First-principles data

We ran DFT-LDA on MgHgZnTe3 (P3m1) (-4.5% biaxial strain in the (0001) plane, other dimensions held) and found that its computed band gap is 0.6 eV. We ran GW (G0W0 from PBE) on YAlN2 (P4/mmm) and found that its computed band gap is 1.2 eV. When β-germanium nitride (-1.6% uniaxial strain along [0001]) is calculated with HSE06@PBE, the computed band gap is 3.3 eV. When NaBiO2 (P4mm) is calculated with optB88-vdW, the computed band gap is 1.0 eV. When Ti4MoN5 (C2/m) (-3% biaxial strain in the (001) plane) is calculated with DFT-LDA, the computed band gap is 0.0 eV. When BaNb2V2O11 (R-3m) is calculated with HSE06 hybrid DFT, the computed band gap is 3.5 eV. We ran DFT (PBEsol) on Li2Zn3Te4 (P-43m) (-1.6% biaxial strain in the (111) plane) and found that its computed band gap is 1.4 eV. We ran DFT (PBE) on MnZnTe2 (Cm) (+0.75% biaxial strain in the (010) plane) and found that its computed band gap is 0.9 eV. In the lab, unstrained MnZnTe2 (alloy, F-43m) shows an optical gap of 2.0 eV (UV-vis-NIR absorption edge). When Sc2InAlO6 (R3) (R3 order with 23% unlike pairs) is calculated with DFT (PBE), the computed band gap is 3.9 eV. We ran DFT (PBE) on CaIn2C2 (P2/m) (on the lattice of CaGa2C2) and found that its computed band gap is 0.0 eV. We ran r2SCAN meta-GGA on ZrTi2N3 (I4/mmm) (+2% biaxial strain in the (001) plane) and found that its computed band gap is 0.0 eV. When Y2GaAlN4 (P2/m) (on the lattice of Y2ScAlN4) is calculated with GW (G0W0 from PBE), the computed band gap is 1.8 eV. When MgSnGe2N4 (Cm) is calculated with DFT (PBEsol), the computed band gap is 0.8 eV. We ran r²SCAN+rVV10 on ZnReN2 (P63/mmc) and found that its computed band gap is 0.0 eV. We ran GW (G0W0 from PBE) on Cu2AlGaO4 (P-3m1) and found that its computed band gap is 2.6 eV. Experimentally, CuAl0.5Ga0.5O2 (alloy, R-3m) has a band gap of 2.84 eV (optical absorption). We ran r²SCAN+D3(BJ) on Ga3AlP3Sb (Pmm2) (on the lattice of Ga3AlAs3Sb) and found that its computed band gap is 0.9 eV. When BaPbPI (Pmm2) (at 2 GPa) is calculated with HSE06 hybrid DFT, the computed band gap is 0.5 eV. When Y3Sc4N7 (R-3m) (R-3m order with 29% unlike pairs) is calculated with HSEsol, the computed band gap is 0.9 eV. We ran DFT (PBEsol) on CsCl-type PdAl (at 10 GPa) and found that its computed band gap is 0.0 eV. We ran PBE0 on Sn2CSi5 (Cmm2) (-0.75% uniaxial strain along [010]) (remark: doubtful: the k-points may have missed a band edge, or a crossing of bands) and found that its computed band gap is 0.4 eV. When ilmenite cobalt metastannate (on the lattice of MnSnO3) is calculated with DFT (PBEsol), the computed band gap is 0.0 eV. We ran DFT-LDA on GeSnS3Se (P3m1) and found that its computed band gap is 0.0 eV. When KLaTi2O6 (Pmm2) is calculated with HSE06 hybrid DFT, the computed band gap is 3.3 eV. We ran DFT (PBEsol) on ordered In0.5Al0.5Sb (P3m1) (+1.2% biaxial strain in the (0001) plane) (remark: doubtful: the gap is so narrow that the bands may be crossed or inverted) and found that its computed band gap is 0.1 eV.